DFT (PBE) run on MnP-type palladium monogermanide in Pnma, orthorhombic finished: lattice constant a = 5.876 Å, lattice constant b = 3.558 Å, lattice constant c = 6.347 Å, density = 8.963 g/cm³, mean distance to the nearest neighbour = 2.522 Å, shortest distance from Ge to its first shell of neighbours = 2.522 Å; vs measured: a = 5.8, b = 3.5 Å (powder, X-ray diffraction, on the paper's own axes)
r2SCAN meta-GGA run on orthorhombic ZnSiN2 in Pna21, +1% uniaxial strain along [100] finished: lattice constant a = 5.290 Å, lattice constant b = 6.235 Å, lattice constant c = 5.019 Å, density = 4.874 g/cm³, mean distance to the nearest neighbour = 1.814 Å, shortest distance from N to its first shell of neighbours = 1.736 Å; vs measured: ZnSiN2 (Pna21): a = 5.246, b = 6.28, c = 5.022 Å (powder XRD, on the paper's own axes)